First-principles data

In2Al2P3Sb (space group R3m, no. 160) / r²SCAN / density ρ 4.103 g cm⁻³ / average nearest-neighbour interatomic distance 2.464 angstrom / lattice constant a 4.147 angstrom / c 40.62 angstrom / mean distance between the indium site and the 4 closest atoms 2.583 angstrom
Mg2BN2Cl (space group C2/c, no. 15), in the Mg2BN2Br lattice / B3LYP / calculated energy gap 4.93 eV
Pb2ZnSe3 (space group Cc) / HSE (remark: without LO-TO splitting) / highest optical phonon frequency at Γ 202 cm^-1
CaScSb (space group P4/nmm, no. 129) / r²SCAN / out-of-plane (c-axis) ρλ product 38.65 10⁻¹⁶ Ω m²
Cs2TaOCl5 (space group I4mm) / r2SCAN+D3(BJ) / calculated minimum vertical band gap 3.169 eV
Ba3CdO4 (space group Cmmm, no. 65) / MACE-MPA-0 (machine-learned potential) / modulus of rigidity (Hill average) 25.89 GPa / Young's modulus (Voigt–Reuss–Hill average) 65.83 GPa / isotropic Poisson ratio (VRH) 0.271 / polycrystalline longitudinal sound velocity 3.695 km/s / shear sound speed (polycrystalline) 2.070 km/s / θ_D from elastic constants 251.8 K
Y2AlGaW2O12 (space group P-3, no. 147) / PET-OMAD-S (machine-learned potential) / K_0 100 GPa
PNSe (space group P3_2, no. 145) / GGA-PBEsol / formation energy from the elements 0.01 eV per atom
MgSe (space group R3m), +3% uniaxial strain along [1-100], other dimensions held / GGA-PBEsol / lowest zone-center optical phonon frequency (negative if imaginary) 49.25 cm^-1 / ε_∞ (isotropic average) 4.769 / n_avg (long-wavelength limit, mean over directions) 2.184; vs measured: unstrained MgSe (phase not stated): refractive index = 2.42 (at 589 nm); unstrained MgSe (rock-salt, Fm-3m): electronic permittivity = 5.95
Fe5Ga (space group C2/m) / PBEsol+SOC / calculated energy gap 0.00 eV
CrAu4 (space group C2/m, no. 12), biaxially strained by +3% in the (001) plane / HISS / N(E) within ~0.4 eV of E_F 0.257 states/eV per atom / largest on-site spin moment 4.222 Bohr magnetons / strain-induced change in total energy 13.97 meV/atom / average in-plane stress (σ_xx + σ_yy)/2 (tensile > 0) 4.054 GPa; vs measured: unstrained CrAu4 (Au4X structure, I4/m): ordered moment = 3.2 μB (for Cr, literature magnetic measurement)
Mg2Al3InSe8 (space group R-3m, no. 166) / r²SCAN (remark: doubtful) / directional harmonic mean hole mass ⟨1/m_h*⟩⁻¹ 1.162 m_e
CaInVF6 (space group P312, no. 149) / PET-OMat-S (machine-learned potential) / lowest zone-center optical phonon frequency (negative if imaginary) 58.37 cm^-1
Li7TaO6 (space group R3, no. 146), biaxially strained by -1.5% in the (11-20) plane / GGA-PBEsol / static k value 12.3
ordered In0.5Al0.5P (space group P-4m2, no. 115), at 1.5 gigapascals / HSE / calculated energy gap 2.11 eV; vs measured: In0.5Al0.5P (alloy, F-43m): smallest direct gap = 2.61 eV (film, 6e+17 carriers per cm³, p-type cladding layer in laser structure, photoreflectance)
In4NPAs2 (space group R3m, no. 160), [1-100] axis strained uniaxially by +2% / DFT-LDA / N(E) within ~0.2 eV of E_F 0.093 states/eV per atom / strain-induced change in total energy 2.052 meV/atom / uniaxial stress σ (positive in tension) 1.410 GPa
cubic Laves phase TaCr2, [111] axis strained uniaxially by -2% / GGA-PBEsol / atomic volume 13.4 Å³/atom; vs measured: unstrained TaCr2 (P63/mmc): volume = 14.11 Å³/atom (diffraction)
Sn2As2Te5 (space group Cm, no. 8), in the Sn2Sb2Te5 lattice / r²SCAN (remark: without LO-TO splitting) / highest optical phonon frequency at Γ 179 cm^-1
Pt3Cu (space group P6_3/mmc, no. 194) / HSE / calculated energy gap 0.00 eV
GaAl3SbAs3 (space group P3m1, no. 156) / GGA-PBEsol / formation energy from the elements -0.29 eV per atom
TiTe2S (space group P2_1/m, no. 11) / HISS / calculated energy gap 0.00 eV
CaCuPtSi2 (space group I-4m2, no. 119), biaxially strained by +2.4% in the (001) plane / HSE / lowest zone-center optical phonon frequency (negative if imaginary) 71.36 cm^-1
Pb4ZnS3Se2 (space group I4mm) / GGA-PBEsol (remark: without LO-TO splitting) / highest optical phonon frequency at Γ 242 cm^-1
Zn3S2Te (space group Imm2, no. 44) / DFT-LDA (remark: doubtful: it includes the strain energy of another functional's geometry) / formation energy from the elements -0.68 eV per atom